Computed values

Compound	Space group	System	lab value	Functional	Remark	Result
CdZnSe2	R3m	-	CdZnSe2 (alloy, F-43m): band gap = 2.1 eV (experimental value quoted from Adachi's 2009 compilation)	GGA-PBE	-	calculated smallest direct gap 0.824 eV
orthorhombic BaPbHf₂O₆	Pmm2	-	-	GW (G0W0 from PBE)	-	calculated band gap 4.36 eV
tetragonal LaZnSbSe	P4/nmm	-	-	SevenNet-l3i5 (machine-learned potential)	doubtful: it relaxed to a cell whose proportions differ from the given one's by over 8%	lowest optical phonon at the zone centre (negative if imaginary) 41.69 cm⁻¹
monoclinic CuInBr₄	C2/m	at 0.5 gigapascals	-	PBE+D3(BJ)	-	lattice constant a 12.42 Å; lattice constant b 3.873 Å; lattice constant c 6.629 Å; density 5.272 g/cm³; mean distance to the nearest neighbour 2.658 Å; shortest distance from In to its first shell of neighbours 2.641 Å
Co3Cu	P-3m1	-	-	GGA-PBEsol	-	formation energy 0.03 eV per atom
trigonal ordered Ga₀.₅Al₀.₅N	P3m1	under uniaxial strain of +1% in the [0001] direction	-	GGA-PBEsol	-	lattice constant a 3.141 Å; lattice constant c 10.28 Å; density 4.715 g/cm³; mean distance to the nearest neighbour 1.917 Å; shortest distance from Al to its first shell of neighbours 1.907 Å; longest distance from Al to its first shell of neighbours 1.910 Å
RbCd4P3	R-3m	on the lattice of KCd4P3	-	PBE0	-	calculated smallest direct gap 1.149 eV
tetragonal MgCu₂HfTe₄	I4̄	-	-	PET-MAD-S 1.6 (machine-learned potential)	-	shear modulus (Hill average) 10.58 GPa; Young's modulus (Hill average) 29.59 GPa; elastic constant C11 58.35 GPa; elastic constant C12 44.14 GPa; elastic constant C13 44.71 GPa; elastic constant C33 54.90 GPa